According to PBE+D3, the (110) surface of chalcopyrite CuInS2 (space group I-42d) (5.9 Å film) has an ionization potential of 5.2 eV. In the lab, CuInS2 (I-42d) shows an ionisation energy of 5.05 eV. At the PBE level, PtPdCo2(110) surface (space group Pmmm) (t_film = 8.7 Å) shows a workfunction of 5.1 eV. According to PBE+D3(BJ), a sheet of GeS2 (space group P42/nmc) (1 layer) has an electron affinity of 4.1 eV. At the PBEsol level, the (10-10) surface of 1T-NiTe2 (space group P-3m1) (6.7 Å film) shows a workfunction of 4.9 eV. When NiTe2 (P-3m1) is measured, the work function is 4.5 eV (single crystal, (0001) face, 300 K, low-energy cutoff in two-photon photoemission). According to PBEsol, SrAg4Sb2(10-10) surface (space group R-3m) (t_film = 4.1 Å) has a workfunction of 3.9 eV. According to PBEsol, TaSb3O8F4 (space group Fmmm) (remark: doubtful: the cell and its end members may not have kept one structure) has a formation energy referenced to the P42/mmc phases of TaO2F and SbO2F of -31.01 meV atom⁻¹. At the WC level, ordered FeSe0.5Te0.5 (space group P-6m2) shows an electronic density of states near the Fermi level (within about 0.2 eV) of 0.997 states/eV per atom, a mean magnitude of the group velocity on the Fermi surface of 2.882 10⁵ m/s, a spin polarization ratio near the Fermi energy of -51.91 % and a maximum local spin moment of 2.477 Bohr magnetons. According to r2SCAN, a neutral N vacancy (VN) (next to 1 In, 4 Sc and 1 Y) in YScInN3 (space group I4mm) (supercell size: 30 atoms, reference: pure elements) has a formation energy of 3.0 eV.